Simulation summary

| crystal | symmetry | theory | remark | volume [Å³/atom] | experimental value |
|---|---|---|---|---|---|
| MgLaCu2Al | I-4m2, No. 119 | r2SCAN | - | 19.8 | - |
| ordered CdSe0.6Te0.4 | R3m, No. 160 | PET-MAD-S 1.6 (machine-learned potential) | - | 31.4 | - |
| CdGa4Sb4Te | Cm, No. 8 | PBEsol | - | 29.7 | - |
| cobalt monoaluminide (CoAl) | P213, No. 198 | PBEsol | - | 11.7 | - |
| Fe4Ni5PtCu2 | I4/mmm, No. 139 | PBEsol | - | 11.2 | - |
| Ba2GeO2S2 | P21/m, No. 11 | PBEsol | - | 21.7 | - |
| ZrNbTiGe2 | Cmmm, No. 65 | PBEsol | - | 17.0 | - |
| Ba4Pd4Li3AgZn4 | R3m | PBEsol | - | 23.6 | - |
| A15 Mo3Pt | - | SevenNet-0 (machine-learned potential) | - | 15.8 | volume = 15.50 Å³/atom (diffraction) |
| PtSSe | P-3m1, No. 164 | optB88-vdW | - | 20.5 | - |
| Ca3Zn2Cd2 | Immm, No. 71 | PET-MAD-S 1.6 (machine-learned potential) | - | 25.9 | - |
| Nb2WSiGe | Pmc21, No. 26 | vdW-DF3-opt1 | - | 15.6 | - |
| Fe2Co2Pd | I4/mmm, No. 139 | PBEsol | - | 11.7 | - |
| Sc3C | Immm, No. 71 | PET-OMAD-S (machine-learned potential) | - | 19.0 | - |
| copper disulphide (CuS2) | R-3m, No. 166 | r2SCAN+D3(BJ)-ATM | - | 16.9 | CuS2 (P21): volume = 15.50 Å³/atom (293 K, diffraction) |
| ScMn3S4 | Pm-3m, No. 221 | r2SCAN | not the ground state | 17.6 | - |
| hafnium germanate (HfGeO4) | P21/c, No. 14 | SevenNet-l3i5 (machine-learned potential) | - | 11.2 | HfGeO4 (I41/a): volume = 10.34 Å³/atom (diffraction) |
| Ti3Cu2Al4 | C2/m, No. 12 | PET-OMAD-S (machine-learned potential) | - | 14.8 | - |
| Ti3MoCo2 | P4/mmm, No. 123 | EAM (force field) | - | 15.1 | - |
| MgZnSi2O6 | C2/c, No. 15 | r2SCAN | - | 10.9 | - |
| CaMg2ZnN | P4/mmm, No. 123 | HSE12s | - | 18.1 | - |
| thorium disilicide (ThSi2) | P6/mmm, No. 191 | PBEsol | - | 19.9 | volume = 19.35 Å³/atom (diffraction) |
| MoRhCo2 | P3m1 | PBEsol | - | 12.5 | - |
| Sc4IrCu2In | C2/m, No. 12 | PBEsol | - | 17.8 | - |
| Ta3V | Fm-3m, No. 225 | PBEsol | - | 16.6 | - |
| BaAgAsTe3 | P21/m, No. 11 | PET-OMAD-S (machine-learned potential) | - | 30.2 | - |
| BaPd5Ga2 | Immm | PBEsol | - | 18.0 | - |
| Li4OBr2 | I4/mmm, No. 139 | HSE06 | - | 15.0 | - |
| ordered AgCl0.5Br0.5 | Fmm2, No. 42 | r2SCAN | - | 31.4 | - |
| Ti4Cu9Ag3 | Pm-3m | r2SCAN | - | 13.7 | - |
| NiMo3Al2B4 | Cm | PBEsol | - | 10.7 | - |
| Ti4SiGeW2C8 | Cm, No. 8 | PBEsol | - | 12.4 | - |